orthorhombic Cu3Al5 in Amm2, no. 38; BEEF-vdW; average volume per atom 14.6 Å³/atom
Si5CGe4 in I-4m2, at 3 GPa; MACE-MPA-0 (machine-learned potential) (remark: without LO-TO splitting); maximum zone-center phonon frequency (no LO-TO splitting) 508 cm⁻¹
tetragonal Sc2NbZn in P4/mmm, no. 123; PBEsol+SOC; density of states N(E) averaged over approximately E_F ± 0.2 eV 0.912 states/eV per atom; average Fermi velocity 2.883 10⁵ m/s
monoclinic Y2InCu3O6 in C2/m, no. 12, at 8 GPa; r2SCAN meta-GGA; longest O–neighbour distance in the first coordination sphere 1.791 Å; volume change -5.551 %
orthorhombic Ru2CuAg in Pmmm, no. 47; DFT (PBEsol); v_t (polycrystal) 2.355 km/s; elastic-constant Debye temperature T_D 328.8 K
rhombohedral Al6GaSb3As4 in R3m, no. 160; r2SCAN meta-GGA; directionally averaged hole effective mass (harmonic mean) 0.268 m₀
tetragonal MoIr in P4/mmm, no. 123; PBEsol+DMFT; maximum PM-phase persistent d-shell moment 0.076 Bohr magnetons; largest instantaneous d-shell magnetic moment 1.754 Bohr magnetons; quasiparticle mass enhancement factor m*/m_b 1.069
tetragonal YNi2In4 in I4/mmm, no. 139; DFT (PBEsol) (remark: without LO-TO splitting); maximum zone-center phonon frequency (no LO-TO splitting) 206 cm⁻¹
tetragonal Ta2ZnAl in I4/mmm, no. 139; SevenNet-l3i5 (machine-learned potential); incompressibility 169 GPa
AgAcPH in P4/nmm; DFT (PBEsol); lowest zone-center optical phonon frequency (negative if imaginary) 74.92 cm⁻¹
monoclinic ordered GaAs0.5Sb0.5 in Cm, no. 8, [100] axis strained uniaxially by +3%; r2SCAN meta-GGA (remark: without LO-TO splitting); maximum zone-center phonon frequency (no LO-TO splitting) 247 cm⁻¹
tetragonal NaCuHgSnS4 in I-4, no. 82; r2SCAN+SOC; average volume per atom 23.8 Å³/atom
trigonal NiAuAl2 in P3m1, no. 156; HSE06 hybrid DFT; elastic-constant Debye temperature T_D 265.0 K
cubic IrSn2 in Fm-3m, no. 225; RPA@r2SCAN; ΔE_f -0.31 eV per atom
Hf3TiSn8 in P422; optPBE-vdW; density of states N(E) averaged over approximately E_F ± 0.4 eV 0.686 states/eV per atom
tetragonal Ti2CuPd5 in I4/mmm, no. 139; PET-OMat-S (machine-learned potential); ΔE_f -0.53 eV per atom
tetragonal TaGe in I4_1md, no. 109; SevenNet-l3i5 (machine-learned potential) (remark: doubtful: it relaxed to a cell whose proportions differ from the given one's by over 8%); lowest zone-center optical phonon frequency (negative if imaginary) 104.3 cm⁻¹
L10 iron platinum, under uniaxial strain of +3% in the [100] direction, other dimensions fixed; HSE06 hybrid DFT; density of states N(E) averaged over approximately E_F ± 0.2 eV 0.460 states/eV per atom; spin polarization around the Fermi energy -55.03 %; highest spin moment of any atom 3.549 Bohr magnetons; total energy per atom referenced to zero strain 12.93 meV per atom; uniaxial stress (+ tensile, − compressive) 8.127 GPa; vs measured: FePt (P4/mmm): ordered moment 2.8 μB (for Fe, by neutron diffraction, on a bulk sample)
Ba2RuGaO6 in Fm-3m; HSE06 hybrid DFT (remark: not the ground state); average volume per atom 12.6 Å³/atom
orthorhombic TaNb2Cr2Mo in Cmmm, no. 65, (010) in-plane biaxial strain of +1.2%; DFT-LDA; average volume per atom 14.9 Å³/atom
rhombohedral V2GeO in R3m, no. 160; DFT-LDA; ΔE_f -1.14 eV per atom
monoclinic ordered Ba0.75Ca0.25PAs in Cm, no. 8; r2SCAN meta-GGA (remark: doubtful: it relaxed to a cell whose proportions differ from the given one's by over 8%); incompressibility 45 GPa
T2-MgAl2C2; PET-MAD-S 1.6 (machine-learned potential); average volume per atom 11.4 Å³/atom; vs measured: volume 11.49 Å³/atom (298 K, diffraction)
monoclinic Li2ThGeSe4 in P2/m, no. 10; r2SCAN meta-GGA; Ge-site bond length averaged over the 6 nearest neighbours 2.862 Å